{"formula": "NaCuSe", "sg": "P63/mmc", "xc": "PBE0-1/3", "theoretical band gap [eV]": 2.4}
{"formula": "Mg₄CdSnS₆", "sg": "P2/m", "xc": "BLYP", "theoretical band gap [eV]": 0.6}
{"formula": "Mo₃Nb₇", "sg": "C2/m", "case": "on the lattice of Ta3Nb7", "xc": "HSE06 hybrid DFT", "theoretical band gap [eV]": 0.0}
{"formula": "BeZn₂Se₂Te", "sg": "P3m1", "case": "+1.5% biaxial strain in the (10-10) plane", "xc": "DD-r²SCANH", "theoretical band gap [eV]": 1.7}
{"formula": "PtSn₄S₁₀", "sg": "P-3m1", "xc": "HSE06 hybrid DFT", "theoretical band gap [eV]": 1.4}
{"formula": "TiCoSi", "sg": "P-62m", "xc": "HSE06 hybrid DFT", "theoretical band gap [eV]": 0.0}
{"formula": "In7GaSe4S4", "sg": "P3m1", "xc": "r²SCAN+D3(BJ)", "theoretical band gap [eV]": 1.0}
{"formula": "WC", "sg": "Fm-3m", "case": "on the lattice of TaC", "xc": "r2SCAN meta-GGA", "theoretical band gap [eV]": 0.0, "experiment": "unstrained WC (cubic, Fm-3m): band gap 0 eV (a metal, no gap)"}
{"formula": "Ba₂YZrO₆", "sg": "C2/m", "case": "+2.25% biaxial strain in the (010) plane", "xc": "SCAN", "theoretical band gap [eV]": 0.0}
{"formula": "Cr₂NiAu", "sg": "P4/mmm", "case": "+2.4% uniaxial strain along [110]", "xc": "HSE06 hybrid DFT", "theoretical band gap [eV]": 0.0}
{"formula": "LaAgSeSO₈", "sg": "P3m1", "case": "-2.4% biaxial strain in the (0001) plane", "xc": "HSE06 hybrid DFT", "theoretical band gap [eV]": 4.9}
{"formula": "α-Al₄SiC₄", "xc": "GGA-PBEsol", "theoretical band gap [eV]": 1.0, "experiment": "band gap 2.4 eV (hexagonal, single crystal, UV-Vis-NIR transmittance)"}
{"formula": "MgLi2SiS2Se2", "sg": "P1", "xc": "M06", "theoretical band gap [eV]": 4.6}
{"formula": "TiFe₂Al", "sg": "P4/mmm", "case": "-1.5% biaxial strain in the (100) plane", "xc": "WC", "theoretical band gap [eV]": 0.0}
{"formula": "TiNbRu₂Co₂", "sg": "Imm2", "case": "+1.5% biaxial strain in the (010) plane", "xc": "HSE12s", "theoretical band gap [eV]": 0.0}
{"formula": "L12 Pt3Ag", "sg": "Pm-3m", "xc": "vdW-DF3-opt2", "theoretical band gap [eV]": 0.0}
{"formula": "Co₂Ni₂AgAl₅", "sg": "P2/m", "xc": "r²SCAN-L", "theoretical band gap [eV]": 0.0}
{"formula": "K₂CN₂", "sg": "I4/mmm", "xc": "HSE06 hybrid DFT", "theoretical band gap [eV]": 3.2}
{"formula": "Ca₂NiN₂", "sg": "C2/m", "case": "-1% uniaxial strain along [010]", "xc": "HSE06 hybrid DFT", "remark": "doubtful", "theoretical band gap [eV]": 0.7}
{"formula": "Pt3SeS3Te2", "sg": "P3m1", "xc": "HSEsol", "theoretical band gap [eV]": 0.0}
{"formula": "montroydite (HgO)", "sg": "Pnma", "case": "-1.6% biaxial strain in the (010) plane", "xc": "HSE06+D3", "theoretical band gap [eV]": 2.7, "experiment": "unstrained HgO (Pnma): band gap 2.2 eV (at an unstated temperature)"}
{"formula": "NaGaTe₂", "sg": "I4/mcm", "case": "on the lattice of InGaTe2", "xc": "HSEsol", "theoretical band gap [eV]": 0.7}
{"formula": "Cu₂In₂Te₃S", "sg": "C2", "case": "+0.8% uniaxial strain along [001]", "xc": "HSE06 hybrid DFT", "theoretical band gap [eV]": 1.0}
{"formula": "Sc₂GeSe₄", "sg": "P-1", "xc": "HSE06 hybrid DFT", "theoretical band gap [eV]": 1.0}